Computed values

When orthorhombic PbSn2GeS4 (#26) is calculated with r2SCAN, averaged at 300 K, the mean hole mass is 0.69 mₑ.
We ran r2SCAN, averaged at 300 K on rhombohedral Mg5Sb2Te2 (#166) and found that its mean hole mass is 0.73 mₑ.
When CuZnGeSi2As5 (P1) is calculated with a calculation of effective masses (r2SCAN on HSE06's structure, without spin-orbit coupling), the mean hole mass is 0.26 mₑ, the density-of-states mass of the electrons is 0.69 mₑ, the electron mass in the lightest direction is 0.14 mₑ, the electron mass in the heaviest direction is 0.37 mₑ, the electrons' distance to the next band at their edge is 1.08 eV and the density-of-states mass of the holes is 0.43 mₑ.
We ran a calculation of effective masses (r2SCAN on HSE06's structure, without spin-orbit coupling) on tetragonal PbSiO4 (#141) and found that its mean hole mass is 3.23 mₑ, its density-of-states mass of the electrons is 0.20 mₑ, its electron mass in the lightest direction is 0.21 mₑ, its electron mass in the heaviest direction is 0.22 mₑ, its electrons' distance to the next band at their edge is 2.06 eV and its density-of-states mass of the holes is 4.56 mₑ.
We ran r2SCAN+rVV10, averaged at 300 K on K2MnSbCl (P4/nmm) and found that its mean hole mass is 0.58 mₑ.
We ran r2SCAN+D4, averaged at 300 K on SiAsCl (Pnnm) and found that its mean hole mass is 0.41 mₑ.
When Be2P2Se6 (R-3) is calculated with r2SCAN+rVV10, averaged at 300 K, the mean hole mass is 0.58 mₑ.
We ran r2SCAN+rVV10, averaged at 300 K on Ruddlesden-Popper Sr2TiO4 and found that its mean hole mass is 1.71 mₑ.
We ran r2SCAN, averaged at 300 K on MgZnC (F-43m) and found that its mean hole mass is 0.56 mₑ.
We ran r2SCAN+D4, averaged at 300 K on monoclinic Hg2SO4 (#13) and found that its mean hole mass is 0.57 mₑ.
When orthorhombic Cs2AgSnCl5 (#46) is calculated with r2SCAN, averaged at 300 K, the mean hole mass is 0.77 mₑ.
We ran r2SCAN+rVV10, averaged at 300 K on monoclinic MgSc2Te2Br4 (#12) and found that its mean hole mass is 0.60 mₑ.
We ran r2SCAN, averaged at 300 K on tetragonal Hg2GeSe4 (#82) and found that its mean hole mass is 0.73 mₑ.
We ran a calculation of effective masses (r2SCAN on HSE06's structure, without spin-orbit coupling) on cubic perovskite NaSbO3 and found that its mean hole mass is 1.67 mₑ, its density-of-states mass of the electrons is 0.17 mₑ, its electron mass in the lightest direction is 0.18 mₑ, its electron mass in the heaviest direction is 0.18 mₑ, its electrons' distance to the next band at their edge is 5.00 eV and its density-of-states mass of the holes is 8.09 mₑ.
We ran r2SCAN+U+rVV10, averaged at 300 K on tetragonal Rb2MnBr4 (#139) and found that its mean hole mass is 3.08 mₑ.
We ran r2SCAN+rVV10, averaged at 300 K on monoclinic Ga3Te4Cl (#11) and found that its mean hole mass is 0.58 mₑ.
We ran r2SCAN, averaged at 300 K on NaTaS3 (Pnma) and found that its mean hole mass is 0.47 mₑ.
When alpha-GeSe (#62) is calculated with r2SCAN, averaged at 300 K, the mean hole mass is 0.38 mₑ.
We ran a calculation of effective masses (r2SCAN on HSE06's structure, without spin-orbit coupling) on orthorhombic TlAgSe (#62) and found that its mean hole mass is 0.64 mₑ, its density-of-states mass of the electrons is 0.47 mₑ, its electron mass in the lightest direction is 0.16 mₑ, its electron mass in the heaviest direction is 0.44 mₑ, its electrons' distance to the next band at their edge is 0.75 eV and its density-of-states mass of the holes is 1.55 mₑ.
When kotoite-type Cd3(BO3)2 is calculated with r2SCAN, averaged at 300 K, the mean hole mass is 1.52 mₑ.
When monoclinic SbAsO4 (#11) is calculated with r2SCAN, averaged at 300 K, the mean hole mass is 0.99 mₑ.
We ran r2SCAN+rVV10, averaged at 300 K on monoclinic Cd4AsSe2Cl (#6) and found that its mean hole mass is 0.45 mₑ.
When orthorhombic ZnGa2SiN4 (#31) is calculated with r2SCAN, averaged at 300 K, the mean hole mass is 1.41 mₑ.
When Al2S3 (R-3c) is calculated with r2SCAN+rVV10, averaged at 300 K, the mean hole mass is 0.91 mₑ.
We ran a calculation of effective masses (r2SCAN on HSE06's structure, without spin-orbit coupling) on hexagonal KNbSe2 (#194) and found that its mean hole mass is 0.61 mₑ, its density-of-states mass of the electrons is 3.43 mₑ, its electron mass in the lightest direction is 0.54 mₑ, its electron mass in the heaviest direction is 1.19 mₑ, its electrons' distance to the next band at their edge is 0.59 eV and its density-of-states mass of the holes is 0.63 mₑ.
We ran r2SCAN+rVV10, averaged at 300 K on tetragonal AgIn2PS2 (#119) and found that its mean hole mass is 0.75 mₑ.
We ran r2SCAN, averaged at 300 K on monoclinic Na2ZnGeO4 (#7) and found that its mean hole mass is 7.83 mₑ.
When zinc-blende GaP is calculated with r2SCAN+D4, averaged at 300 K, the mean hole mass is 0.40 mₑ. In experiments on GaP (F-43m), the hole mass is 0.67 m_e (sphalerite).
We ran r2SCAN, averaged at 300 K on trigonal CdAl2Te4 (#164) and found that its mean hole mass is 0.81 mₑ.
When rhombohedral LiCr2SbO6 (#146) is calculated with r2SCAN+U, averaged at 300 K, the mean hole mass is 7.35 mₑ.
When alpha-SrCN2 is calculated with r2SCAN, averaged at 300 K, the mean hole mass is 1.55 mₑ.
We ran r2SCAN+D4, averaged at 300 K on 3R-MoS2 and found that its mean hole mass is 0.76 mₑ. When MoS2 (2H, P63/mmc) is measured, the hole mass is 0.8 m_e (in the basal plane, 20 K, ARPES).